Simulation summary

TM run on Nb₃V₃Al₂ in I4mm (remark: doubtful: the cell isn't fully relaxed) finished: atomic volume = 15.5 Å3/atom
r²SCAN run on K₂Pd₃Se₄ in Fmmm finished: lowest optical-branch frequency at the BZ center (negative for an imaginary mode) = 64.14 cm^-1
PET-OMAD-S (machine-learned potential) run on BaSrAuBi in F-43m (remark: without LO-TO splitting) finished: maximum zone-center phonon frequency (no LO-TO splitting) = 100 cm^-1
PET-MAD-S 1.6 (machine-learned potential) run on ZrScInAl in I4/mmm finished: E_form = -0.47 eV per atom
r²SCAN run on BeAg2SnTe4 in I-42m, +1.5% shear strain between [100] and [001] finished: electronic density of states near the Fermi level (within about 0.2 eV) = 0.095 states/eV per atom, total energy per atom referenced to zero strain = 0.470 meV per atom, tangential stress = 0.334 GPa
r2SCAN+D3(BJ) run on TiSnS₂Se₂ in Pm, pressure: 6 GPa finished: first-shell Sn bond distance (max.) = 2.643 angstrom, volume strain εV = -12.10 %
AM05 run on CaLa₃ in P-6m2 finished: E_form = 0.05 eV per atom
PET-MAD-S 1.6 (machine-learned potential) run on Y₂Pt₂Zn in Immm finished: E_form = -1.14 eV per atom
r²SCAN run on Zr₄Si₂CN in P-3m1, -0.75% (0001) biaxial strain finished: perpendicular strain ε⊥ along the (0001) normal = 0.648 %
r²SCAN run on Ca4NAsTe in Cmcm finished: calculated band-gap energy = 1.08 eV
LDA run on Pt₂P₃N in P2₁, uniaxially strained by -4.5% along [010] finished: calculated lowest direct band-gap energy E_dir = 0.713 eV
PBEsol run on Cu₂HgSiSeTe₃ in Cm, uniaxially strained by -1.2% along [100] finished: lowest optical-branch frequency at the BZ center (negative for an imaginary mode) = 33.66 cm^-1
HSE06 run on TiRuAs in P-62m finished: atomic volume = 14.7 Å3/atom
PBEsol run on AgCNS in C2/c, pressure: 16 GPa finished: atomic volume = 12.8 Å3/atom [experiment: AgCNS (C2/c) at ambient pressure: volume 18.00 Å³/atom (293 K, diffraction)]
DD-PBE0 run on Al3As2Sb in I-4m2, +1.5% biaxial strain in the (110) plane finished: calculated lowest direct band-gap energy E_dir = 1.516 eV
PBEsol run on PdNiCuSi in I-4m2, with the lattice vectors of PdNiCuGa finished: product of resistivity and electron mean free path, averaged over directions = 8.332 10⁻¹⁶ Ω m², ab-plane ρ × λ = 10.01 10⁻¹⁶ Ω m², ρ0 × λ (∥ c) = 6.241 10⁻¹⁶ Ω m²
MS0 run on Ti4Ru in R-3m finished: atomic volume = 15.9 Å3/atom
HSE12 run on WTi₂C₃ in Cm, with the lattice vectors of WMo₂C₃ finished: electronic density of states near the Fermi level (within about 0.2 eV) = 0.171 states/eV per atom
r²SCAN run on Na₂AgInSe₂ in P-6m2 finished: electronic density of states near the Fermi level (within about 0.2 eV) = 0.130 states/eV per atom
HISS run on MgO2 in Pa-3 finished: lowest optical-branch frequency at the BZ center (negative for an imaginary mode) = 232.6 cm^-1
GFN1-xTB (tight binding) run on Al₃PAs₂ in P3m1, +2.4% (0001) biaxial strain finished: atomic volume = 22.2 Å3/atom
PBEsol run on SnGe3C2 in P3m1 finished: calculated band-gap energy = 0.00 eV
LDA run on CuSnAs in P6₃mc finished: electronic density of states near the Fermi level (within about 0.2 eV) = 0.355 states/eV per atom
r²SCAN run on LaAgSn in P63mc finished: E_form = -0.73 eV per atom